Simulation summary

compound & symmetry & method & volume [Å³ per atom] & measured \\
\hline
MoP₂Ti & Imm2 & DFT-PBE & 15 & - \\
CuMnF4 & C2/m & DFT-r2SCAN & 12 & - \\
LuO₄Pa & P4/mmm & DFT-r2SCAN & 13 & - \\
Hg₄S₃ & Pm-3n & DFT-r2SCAN & 28 & - \\
AsCdRb & Pnma & r²SCAN+rVV10 & 27 & - \\
magnesium metavanadate & I4₁22 & DFT-r2SCAN & 36 & MgV2O6 (C2/m): volume 11.28 Å³/atom (diffraction) \\
CdZnCl4 & P2/m & r²SCAN+rVV10 & 25 & - \\
CaF₈HfNa₂ & I-4 & DFT-r2SCAN & 13 & - \\